Task: estimate the DFT-PBE result for Sr3MgPtO6 (R-3c) (-2.4% uniaxial strain along [1-100], other dimensions held).
Answer: calculated E$_g$ 2.62 eV

Measurements on unstrained Sb2SeTe2 (R-3m) find a band gap of 0.34 eV (296 K, optical transmission).
Q: What does PBE+D3(BJ) give for tetradymite-type Sb$_2$SeTe$_2$ (+1.2% uniaxial strain along [0001])?
A: The calculated E$_g$ is 0.00 eV.

Q: What does RPBE give for a 2D sheet of NiO?
A: The workfunction is 4.76 eV.

When GaSe (phase not stated) is measured, the density is 5.03 g/cm³ (298 K).
Task: estimate the PBE+D3(BJ) result for GaSe (Fm$\bar{3}$m).
Answer: density 6.114 g/cc, average nearest-neighbor distance ⟨d$_{NN}$⟩ 2.723 Å, a 5.446 Å and smallest separation between any gallium atom and another atom 2.723 Å

Task: estimate the PBE+D3(BJ)+SOC result for SnSiO$_4$ (Pc).
Answer: m$_e$* 0.59 mₑ

Q: What does r2SCAN+rVV10 give for MnFeCo$_3$Pd$_3$ (Pmmm) (+4.5% shear strain between [100] and [001])?
A: The magnetic moment is 1.63 Bohr magnetons per atom.

In experiments on Hf2SSe3 (alloy, P-3m1), the band gap is 1.35 eV (300 K, optical absorption edge).
Q: What does PBE+D3(BJ) give for Hf$_2$SSe$_3$ (P3m1)?
A: The calculated E$_g$ (direct) is 1.183 eV.

As measured, CsO4Cl (F-43m) has a = 7.97 Å (cubic, high-temperature phase, above 220 C). As measured, CsO4Cl (H0_2, Pnma) has a density of 3.327 g/cm³.
Q: What does DFT-PBE give for cubic CsO$_4$Cl (F$\bar{4}$3m)?
A: The a is 8.085 Å, the density is 2.920 g/cc and the average nearest-neighbor distance ⟨d$_{NN}$⟩ is 1.791 Å.

Task: estimate the DFT (LDA) result for SnBi (Fm-3m).
Answer: Poisson's ratio (Hill) 0.317, longitudinal sound speed in the polycrystalline material 3.155 km s⁻¹, polycrystalline shear wave velocity 1.634 km s⁻¹ and Debye temperature from elastic constants 174.8 K

Q: What does PBE+U give for FeMnVO6 (P42nm)?
A: The atomic volume is 10.2 Å^3/atom.

Task: estimate the GFN1-xTB (tight binding) result for GaIn$_2$BN$_4$ (Cm).
Answer: atomic volume 13.1 Å^3/atom

Q: What does r2SCAN0 give for Cu$_3$TaTe$_3$Se (R3m) (-2.4% biaxial strain in the (10-10) plane)?
A: The calculated E$_g$ (direct) is 2.945 eV.

Q: What does DFT-r2SCAN give for hcp Re (P6$_3$/mmc)?
A: The electronic density of states near the Fermi level (within about 0.2 eV) is 0.801 states/eV per atom and the average electron speed at the Fermi level is 5.748 10⁵ m/s.

Task: estimate the DFT-PBEsol result for Ba2GaTaO6 (P4/mmm).
Answer: elastic stiffness coefficient c$_{33}$ 221.3 GPa and elastic stiffness coefficient c$_{44}$ 107.1 GPa

Task: estimate the DFT-PBEsol result for VO$_2$ (Fm$\bar{3}$m).
Answer: magnetic moment 0.33 Bohr magnetons per atom

Task: estimate the DFT-HSE06 result for V$_2$Te$_3$ (R$\bar{3}$).
Answer: calculated E$_g$ 0.00 eV

As measured, unstrained Au2P3 (C2/m) has a volume of 18.77 Å³/atom (diffraction).
Task: estimate the DFT-PBEsol result for Au$_2$P$_3$ (C2/m) (+1.6% uniaxial strain along [010]).
Answer: atomic volume 18.8 Å^3/atom

Measurements on MgSiO3 (enstatite, Pbca) find a band gap of 8.8 eV (300 K, normal-incidence specular reflectance).
Task: estimate the DFT (LDA) result for orthorhombic MgSiO$_3$ perovskite.
Answer: calculated E$_g$ 6.17 eV

Q: What does DFT (LDA) give for a 2D sheet of PbO?
A: The ΔH$_f$ is -1.34 eV atom⁻¹.

Task: estimate the PBE+D3 result for GaAlPSb (R3m) (on the lattice of GaAlAsSb).
Answer: electronic density of states near the Fermi level (within about 0.2 eV) 0.044 states/eV per atom

Task: estimate the DFT-PBEsol result for Gd2O2Se (P-3m1) (+1.5% uniaxial strain along [0001]).
Answer: magnetic moment 2.80 Bohr magnetons per atom

Task: estimate the SevenNet-0 (machine-learned potential) result for TaNb$_2$MoCo$_8$ (P3m1).
Answer: elastic stiffness coefficient c$_{44}$ 38.33 GPa

In the lab, unstrained CeRu2Si2 (body-centred tetragonal ThCr2Si2 type, I4/mmm) shows a = 4.197, c = 9.797 Å (diffraction).
Task: estimate the DFT-PBEsol result for CeRu2Si2 (I4/mmm) (-3% uniaxial strain along [100]).
Answer: unit cell dimension c 9.661 Å, density 8.059 g/cc, average nearest-neighbor distance ⟨d$_{NN}$⟩ 2.502 Å, shortest bond length from Si to its first coordination sphere 2.352 Å, first-shell Si bond distance (max.) 2.515 Å and mean lateral strain ε$_{lat}$ 1.089 %

Task: estimate the r2SCAN+rVV10 result for CdSn$_3$O$_4$ (P4mm).
Answer: softest optical mode frequency at q = 0 (negative if unstable) 16.04 cm-1